Calculated properties

Q: What does HSE06 give for a (110) slab of ScAuAg in No. 107 (d_slab = 12.4 Å)?
A: The workfunction is 4.2 eV.

Q: What does r²SCAN+D3(BJ)-ATM give for Sr_{Ba} in Ba2Pt4Ga3Sb in No. 21 (substituted fraction x = 1/6)?
A: The density of states within about 0.4 eV of the Fermi energy is 0.383 states/eV per atom.

Q: What does HSE12s give for a (100) film of SrRhZn (thickness ≈ 9 Å, indices referred to the ordered cell, Cu substituted for the outermost Rh)?
A: The computed band gap is 0.0 eV.

Q: What does DD-RSH-CAM give for Mg_{Sn} in ilmenite ZnSnO3 (substituted fraction x = 1/8)?
A: The computed widest gap in the density of states around EF is 2.554 eV, the computed occupied-unoccupied gap is 1.733 eV, the net μ_spin per cell is 2 Bohr magnetons and the largest local spin magnetic moment μ_spin is 0.554 Bohr magnetons.
Measurements on undoped ZnSnO3 (R-3) find a band gap of 3.7 eV (powder, optical absorption).